Task: estimate the GGA-PBEsol result for Nb<sub>2</sub>AsP (space group Cm) (+3% uniaxial strain parallel to [001]).
Answer: density of states within about 0.4 eV of the Fermi energy 0.275 states/eV per atom, total energy per atom referenced to zero strain 9.375 meV per atom and uniaxial stress (tension positive) 6.267 GPa

Q: What does PET-OMat-S (machine-learned potential) give for GaIn<sub>3</sub>P<sub>4</sub> (space group Amm2) (+2.25% biaxial (001) strain at constant perpendicular cell length)?
A: The lowest q = 0 optical phonon frequency ν<sub>opt</sub> (minus sign if imaginary) is 54.79 cm^-1.

Task: estimate the r2SCAN meta-GGA result for AlGa<sub>2</sub>NiRu<sub>2</sub>Ti<sub>3</sub> (space group Amm2).
Answer: density of states within about 0.2 eV of the Fermi energy 0.667 states/eV per atom

Q: What does HSE06+D3 give for C<sub>4</sub>H<sub>5</sub>N<sub>3</sub>O<sub>5</sub> (space group P-1) (+1.5% (001) biaxial strain)?
A: The computed direct gap E<sub>g</sub>,dir is 3.823 eV.

Task: estimate the r2SCAN meta-GGA result for Ga6Al2P5Sb3 (space group R3m) (-1.6% biaxial strain in the (11-20) plane).
Answer: lattice constant a 4.004 angstrom, unit cell dimension c 78.32 angstrom, ρ<sub>calc</sub> 4.488 g/cm^3, ⟨d<sub>NN</sub>⟩ 2.389 angstrom, shortest P–X distance (X in the first shell) 2.325 angstrom and d<sub>max</sub> from P to its first coordination shell 2.439 angstrom

Task: estimate the DFT-LDA result for MnMg<sub>6</sub>As<sub>2</sub> (space group P-62m) (-1.5% uniaxial strain parallel to [0001]).
Answer: computed band gap 0.0 eV

Task: estimate the LAK result for Bi<sub>2</sub>FeCoO<sub>8</sub> (space group Cmmm).
Answer: net magnetization 0.4 Bohr magnetons per atom

Task: estimate the HSE06+D3 result for H5NCl2 (space group Imm2) (+5.4% shear strain between [010] and [001]).
Answer: effective mass of electrons 0.46 m_0

Task: estimate the DFT-LDA result for Na<sub>3</sub>Ba<sub>3</sub>Sb<sub>2</sub>Bi (space group P-62m).
Answer: formation energy -0.9 eV/atom

Q: What does rev-vdW-DF2 give for PSF<sub>3</sub> (space group Pmn2<sub>1</sub>)?
A: The average volume per atom is 19 Å³/atom.

Task: estimate the r2SCAN meta-GGA result for SnAlCo<sub>4</sub>Mn<sub>2</sub> (space group R-3m).
Answer: average volume per atom 12 Å³/atom

Q: What does r2SCAN meta-GGA give for Ni<sub>5</sub>Fe<sub>2</sub>Nb (space group I4/mmm) (at the lattice parameters of CrFe<sub>2</sub>Ni<sub>5</sub>) (remark: doubtful: it relaxed to a cell whose proportions differ from the given one's by over 8%)?
A: The B<sub>0</sub> is 224 GPa.

Task: estimate the GW (G0W0@PBEsol) result for AgCN (space group R3m) (-0.5% (11-20) biaxial strain).
Answer: computed band gap 5.5 eV

Task: estimate the HSE06 hybrid DFT result for K2CeCu2S4 (space group C2/m).
Answer: average volume per atom 23 Å³/atom

Task: estimate the r2SCAN meta-GGA result for CoCaF<sub>5</sub> (space group C2/m).
Answer: average volume per atom 15 Å³/atom

Task: estimate the DFT-LDA result for Zn<sub>5</sub>Sc<sub>6</sub>Si (space group Cmmm) (remark: doubtful: the average over energy may be far from the value at the Fermi level itself, and can even change the other way).
Answer: density of states within about 0.4 eV of the Fermi energy 0.723 states/eV per atom

Q: What does HSE06 hybrid DFT give for LiCuAl2Se2S2 (space group C2)?
A: The computed band gap is 3.4 eV.

Q: What does SOGGA11 give for C<sub>6</sub>H<sub>18</sub>Cr<sub>2</sub>N<sub>12</sub> (space group R-3)?
A: The largest atomic spin magnetic moment is 2.881 μ_B.

As measured, unstrained GaCo (Pm-3m) has a volume of 11.92 Å³/atom (diffraction).
Task: estimate the r2SCAN meta-GGA result for B2 GaCo (+3.6% uniaxial strain parallel to [001]).
Answer: average volume per atom 12 Å³/atom

Task: estimate the HSE06 hybrid DFT result for AgLiSr<sub>2</sub>P<sub>2</sub> (space group Pmm2).
Answer: computed direct gap E<sub>g</sub>,dir 0.568 eV and hole effective mass (harmonic mean over directions) 0.416 m_0

Task: estimate the r2SCAN+D3(BJ) result for C12H12N2Te2 (space group P-1).
Answer: lattice constant a 6.706 angstrom, b 7.487 angstrom, unit cell dimension c 7.691 angstrom, ρ<sub>calc</sub> 2.310 g/cm^3, ⟨d<sub>NN</sub>⟩ 1.218 angstrom and shortest C–X distance (X in the first shell) 1.082 angstrom

Task: estimate the rVV10 result for C<sub>54</sub>H<sub>58</sub>Sn<sub>2</sub> (space group P-1).
Answer: Voigt–Reuss–Hill shear modulus 3.39 GPa, aggregate Young's modulus Y (VRH) 9.09 GPa and ν<sub>H</sub> 0.341

Q: What does RPA@r2SCAN give for HfTiFe3As2 (space group R3m)?
A: The formation energy is -0.5 eV/atom.

Q: What does r2SCAN+rVV10 give for CuPtZr<sub>3</sub>Hf<sub>3</sub> (space group R3)?
A: The average volume per atom is 20 Å³/atom.